Calculated properties

Within r²SCAN, Hf2TiSnC4 (P3m1, trigonal) is found to have a lowest ω_opt(Γ) (< 0 if imaginary) of 68.19 cm-1, an average κL at room temperature of 41.97 W/m·K, a lattice thermal conductivity κ⊥ (normal to c) at room temperature of 53.85 W/m·K, a c-axis lattice thermal conductivity at room temperature of 18.22 W/m·K and a mean phonon thermal conductivity κph at room temperature, excluding phonon-isotope scattering of 46.72 W/m·K.

Within PET-MAD-S 1.6 (machine-learned potential), PbCl2-type cadmium difluoride is found to have an atomic volume of 12 Å3/atom. When CdF2 (Fm-3m) is measured, the volume is 13.03 Å³/atom (diffraction).

TaIrCoAl (R3m) (-3% biaxial strain in the (110) plane, other dimensions held) was studied in PBEsol, where its maximum phonon frequency at Γ (simulation cell) equals 352.2 cm-1, its maximum site-projected spin moment equals 1.190 Bohr magnetons, its strain energy equals 46.68 meV atom⁻¹ and its direction-averaged in-plane stress σip (positive for tension) equals -19.10 GPa.

Within vdW-DF-C09, Sr2InO3Cl (P4/nmm, tetragonal) is found to have an enthalpy of formation of -2.6 eV per atom.